Computed values

According to HISS, RaAuSF (P4/nmm, No. 129) has a V/N of 22 Å3/atom.

At the r2SCAN level, KAgMgSeS (P-1) shows a formation energy per atom of -1.1 eV/atom.

Experiment gives LuIr2 (Fd-3m) a volume of 17.18 Å³/atom (diffraction). According to PBEsol, C15 LuIr2 has a V/N of 17 Å3/atom.

At the PBEsol level, Ag5Zn (Pmmm, No. 47) shows an incompressibility of 117 GPa.

According to r2SCAN+D3(BJ), 4H-SnS2 (P6_3mc, No. 186) (ε_biax = +3% in the (0001) plane) has a strain energy of 19.25 meV/atom and a ⟨σ∥⟩ (tension positive) of 4.318 GPa.

According to r2SCAN, HfZrO4 (P2/c) (remark: without LO-TO splitting) has a highest phonon wavenumber at q = 0 (without LO–TO splitting) of 798 cm⁻¹.

According to r2SCAN+rVV10, CoPt2NiSi2 (R3m, No. 160) (+1.5% biaxial strain in (0001), no Poisson relaxation) has a DOS within ~0.2 eV of EF of 0.340 states/eV per atom, a strain energy of 9.561 meV/atom and a ⟨σ∥⟩ (tension positive) of 7.231 GPa.

Experiment gives MgSe (zincblende, F-43m) a band gap of 4.0 eV. At the DSH level, MgSe (P4_2/mnm, No. 136) shows a calculated minimum vertical band gap of 4.572 eV.

At the r2SCAN level, Mo2RuNi (P4/mmm, No. 123) shows a calculated electronic band gap of 0.0 eV.

At the SCAN level, MgAl2Se4 spinel shows a directionally averaged hole effective mass (harmonic mean) of 0.639 m0.

According to LDA, Hf2VSe4Te2 (P3m1, No. 156) has a total magnetic moment per atom of 0.1 μ_B/atom.

According to HSE06, B5N3PAs (Imm2) has a cell parameter a of 2.850 Å, a cell length b of 2.860 Å, a c of 20.18 Å, a calculated density of 4.078 g cm⁻³, a mean nearest-neighbor separation of 1.721 Å and a min. P–1NN distance of 1.844 Å.

According to r2SCAN, Mg5TiAl2 (C222) has a formation energy per atom of 0.0 eV/atom.

According to PET-OMAD-S (machine-learned potential), Pb3HgSTe3 (Amm2, No. 38) has a V/N of 32 Å3/atom.

In the lab, SiC (3C, F-43m) shows a smallest direct gap of 6.0 eV (298 K). According to DSH, wurtzite SiC has a calculated minimum vertical band gap of 5.299 eV.

According to vdW-DF3-opt2, Mg3CdTe2S2 (Cmm2) has an electron effective mass of 0.19 m0.

At the r2SCAN level, Ba4H4At3Br (I4mm, No. 107) shows a lowest q = 0 optical phonon frequency ν_opt (minus sign if imaginary) of 45.91 cm⁻¹, a one-third of the trace of the high-frequency dielectric tensor of 4.287, an orientationally averaged refractive index in the long-wavelength limit of 2.070 and a birefringence Δn (ne − no) of -0.004.

At the BEEF-vdW level, FeMn2Pt2Ni4 (Immm, No. 71) (remark: not the ground state; doubtful: it includes the strain energy of another functional's geometry) shows an energy of mixing ΔE_mix (reference states: FePt4Ni4 and FeMn4Ni4, both in space group I4/mmm) of -85.36 meV/atom.

At the TM level, SrGaTaS5 (C2/c, No. 15) (remark: doubtful: the cell isn't fully relaxed) shows a V/N of 23 Å3/atom.

At the MACE-MPA-0 (machine-learned potential) level, Y2Cu3Zn (R-3m, No. 166) shows an incompressibility of 74 GPa.

According to r2SCAN, RbK2Cu3AsP (R3m, No. 160) (remark: doubtful) has an electron effective mass of 0.41 m0.

According to PBEsol, TiRu3B (Pm-3m) has a ρ(300 K) of 16 micro-ohm cm.

According to MACE-MPA-0 (machine-learned potential), HfTaCd (P4/nmm) (remark: doubtful: it relaxed to a cell whose proportions differ from the given one's by over 8%) has a lowest q = 0 optical phonon frequency ν_opt (minus sign if imaginary) of 56.26 cm⁻¹.

According to PBEsol, HfRhBi (F-43m, No. 216) has a lowest q = 0 optical phonon frequency ν_opt (minus sign if imaginary) of 137.3 cm⁻¹, a mean phonon thermal conductivity κph at a temperature of 300 K of 12.19 W/m-K and a direction-averaged lattice contribution to the thermal conductivity at 300 K with every element isotopically pure of 12.25 W/m-K.